crystal	space group	system	theory	remark	result	measured
Mn2Co21B6	Fm-3m	-	DFT-PBE	-	density of states within about 0.4 eV of the Fermi level 1.174 states/eV per atom; spin polarisation near the Fermi level -32.34 %; largest spin moment on one atom 2.802 μB	-
Fe	I4/mmm	-3% biaxial strain in the (100) plane	DFT-PBE	-	density of states within about 0.4 eV of the Fermi level 1.302 states/eV per atom; largest spin moment on one atom 1.336 μB; mean in-plane stress, positive in tension -16.48 GPa	unstrained Fe (γ, Fm-3m): ordered moment = 0.7 μB (for Fe, neutron diffraction)
GeSb8Si5	Pm, No. 6	+3% uniaxial strain along [100]	SCAN	doubtful	density of states within about 0.4 eV of the Fermi level 0.306 states/eV per atom	-
C5Ge3Si5Sn3	P3m1, No. 156	+1% uniaxial strain along [1-100]	rev-vdW-DF2	-	density of states within about 0.4 eV of the Fermi level 0.155 states/eV per atom; energy relative to the unstrained cell 0.438 meV/atom; uniaxial stress, positive in tension 1.193 GPa	-
Co2Ge	Pnma	-2.25% uniaxial strain along [100]	r²SCAN+rVV10	-	density of states within about 0.4 eV of the Fermi level 0.743 states/eV per atom; spin polarisation near the Fermi level -43.20 %; largest spin moment on one atom 1.207 μB	-
NbMoS3Se	P3m1	at 1.5 GPa	DFT (LDA)	-	density of states within about 0.4 eV of the Fermi level 0.363 states/eV per atom	-
Ge2O8SiW	Cmm2, No. 35	-	DFT-r2SCAN	-	density of states within about 0.4 eV of the Fermi level 0.209 states/eV per atom	-
AlMg14Sb	P-6m2, No. 187	-	optB88-vdW	-	density of states within about 0.4 eV of the Fermi level 0.402 states/eV per atom	-
Co2Hg9K	P6/mmm, No. 191	-	DFT-PBEsol	-	density of states within about 0.4 eV of the Fermi level 0.716 states/eV per atom; spin polarisation near the Fermi level -56.34 %; largest spin moment on one atom 1.364 μB	-
GeMoSi7W3	Cm, No. 8	-1.2% biaxial strain in the (001) plane	DFT-r2SCAN	-	density of states within about 0.4 eV of the Fermi level 0.105 states/eV per atom; energy relative to the unstrained cell 6.796 meV/atom; mean in-plane stress, positive in tension -6.744 GPa	-
Mo3ReS5Se3	Cm	+2.4% biaxial strain in the (100) plane, other dimensions held	PBE+D3(BJ)	doubtful	density of states within about 0.4 eV of the Fermi level 0.275 states/eV per atom	-
NbSe8W3	Imm2, No. 44	+2% biaxial strain in the (010) plane, other dimensions held	GFN1-xTB (tight binding)	-	density of states within about 0.4 eV of the Fermi level 0.306 states/eV per atom; energy relative to the unstrained cell 8.298 meV/atom; mean in-plane stress, positive in tension 3.347 GPa	-
hexagonal FeGe	-	spins ferromagnetic	WC	-	density of states within about 0.4 eV of the Fermi level 0.840 states/eV per atom; spin polarisation near the Fermi level -49.24 %; largest spin moment on one atom 1.414 μB	FeGe (P6/mmm): ordered moment = 1.7 μB (for Fe, roughly)
C3MoNb5P3	P3m1, No. 156	-	DFT-r2SCAN	-	density of states within about 0.4 eV of the Fermi level 0.497 states/eV per atom	-
CoNiPt6Si8	Cm, No. 8	-	DFT-PBEsol	-	density of states within about 0.4 eV of the Fermi level 0.255 states/eV per atom	-
InSe4Ta4Te4	F-43m, No. 216	-	DFT-PBE	doubtful	density of states within about 0.4 eV of the Fermi level 0.427 states/eV per atom	-
Co2NiRuSi8	C2/m, No. 12	-1% biaxial strain in the (010) plane	DFT-PBE	doubtful: the average over energy may be far from the value at the Fermi level itself, and can even change the other way	density of states within about 0.4 eV of the Fermi level 0.368 states/eV per atom	-
HfN3TiZr	P-6m2, No. 187	+0.5% biaxial strain in the (0001) plane	DFT-PBE	-	density of states within about 0.4 eV of the Fermi level 0.300 states/eV per atom; energy relative to the unstrained cell 0.944 meV/atom; mean in-plane stress, positive in tension 2.960 GPa	-
ZrTi3Si8	C222	+1.5% biaxial strain in the (001) plane, other dimensions held	DFT-PBE	-	density of states within about 0.4 eV of the Fermi level 0.374 states/eV per atom; energy relative to the unstrained cell 7.324 meV/atom; mean in-plane stress, positive in tension 5.121 GPa	-
O8W3	Cmmm, No. 65	-	DFT-PBE	-	density of states within about 0.4 eV of the Fermi level 0.327 states/eV per atom	-
NbRu2Ta	P4mm, No. 99	at 4 GPa	DFT-PBEsol	doubtful: the average over energy may be far from the value at the Fermi level itself, and can even change the other way	density of states within about 0.4 eV of the Fermi level 0.856 states/eV per atom	-
Fe2MnNi3	C2/m, No. 12	-1% biaxial strain in the (100) plane	DFT-r2SCAN	-	density of states within about 0.4 eV of the Fermi level 0.629 states/eV per atom; spin polarisation near the Fermi level -45.22 %; largest spin moment on one atom 3.354 μB	-
Pt4Ni4Ge3Si5	Pm	+1.2% uniaxial strain along [010]	DFT-PBEsol	-	density of states within about 0.4 eV of the Fermi level 0.284 states/eV per atom; energy relative to the unstrained cell 0.697 meV/atom; uniaxial stress, positive in tension 1.385 GPa	-
CoGa4Th	Cmcm, No. 63	-4.5% uniaxial strain along [001], other dimensions held	DFT-PBEsol	-	density of states within about 0.4 eV of the Fermi level 0.406 states/eV per atom; energy relative to the unstrained cell 20.65 meV/atom; uniaxial stress, positive in tension -9.120 GPa	-
Mg14NaTa	P-6m2, No. 187	-	WC	-	density of states within about 0.4 eV of the Fermi level 0.525 states/eV per atom	-
C7GeSi6Sn2	P3m1, No. 156	-	GFN1-xTB (tight binding)	-	density of states within about 0.4 eV of the Fermi level 0.053 states/eV per atom	-
CuZn6O7	R3m	-	DFT-PBEsol	doubtful	density of states within about 0.4 eV of the Fermi level 0.210 states/eV per atom	-
CdMnSSe	R3m, No. 160	-	DFT-PBEsol	-	density of states within about 0.4 eV of the Fermi level 0.180 states/eV per atom; largest spin moment on one atom 4.133 μB	-
Ir2O8RuW	Pmmm, No. 47	-1.5% biaxial strain in the (001) plane	DFT-PBE	-	density of states within about 0.4 eV of the Fermi level 0.461 states/eV per atom; energy relative to the unstrained cell 10.75 meV/atom; mean in-plane stress, positive in tension -10.28 GPa	-
Co2PtRuSi8	R3m, No. 160	-3% biaxial strain in the (0001) plane	DFT (LDA)	-	density of states within about 0.4 eV of the Fermi level 0.316 states/eV per atom	-
TaW3S7Se	P3m1	+3% shear strain between [1-100] and [0001]	PBE+D3(BJ)	-	density of states within about 0.4 eV of the Fermi level 0.176 states/eV per atom; energy relative to the unstrained cell 0.920 meV/atom; shear stress 0.533 GPa	-
ReS8TaW2	P-6m2, No. 187	-	DFT (LDA)	-	density of states within about 0.4 eV of the Fermi level 0.381 states/eV per atom; largest spin moment on one atom 0.000 μB	-